Calculated properties

compound; symmetry; case; functional; remark; result; experiment
ordered CdS0.5Se0.5; P3m1; +0.5% strain applied along the [11-20] axis; DFT (PBEsol); -; volume per atom 26.3 A^3/atom; -
Al3NiPt; P3m1; -; DFT (PBE); without LO-TO splitting; ω_max(Γ) 369 1/cm; -
GeSi2N4; Pm; -3% biaxial strain in the (100) plane; PBE+D3; doubtful; CBM effective mass 0.63 m₀; -
WSSe; P-3m1; +2.4% equibiaxial strain in (0001), other strain components zero; PET-OMat-S+D3(BJ) (machine-learned potential); -; "strain energy E_s 16.77 meV per atom; avg. in-plane stress (+ = tension) 5.700 GPa"; -
ordered Cd0.4Zn0.6S0.6Te0.4; R3m; (11-20)-plane biaxial strain: -0.5%; CHGNet 0.3.0+D3(BJ) (machine-learned potential); -; volume per atom 24.9 A^3/atom; -
andalusite (Al2SiO5); -; -; PBEsol+D3; -; calculated electronic band gap 4.99 eV; band gap = 9.2 eV (andalusite, 300 K, normal-incidence specular reflectance)
AlCu; R-3m; -; revPBE; doubtful; average Fermi velocity 8.809 10⁵ m/s; -
B2 ruthenium monoaluminide; -; -1.2% strain applied along the [110] axis; DFT (PBE); -; volume per atom 13.5 A^3/atom; unstrained RuAl (Pm-3m): volume = 13.39 Å³/atom (diffraction)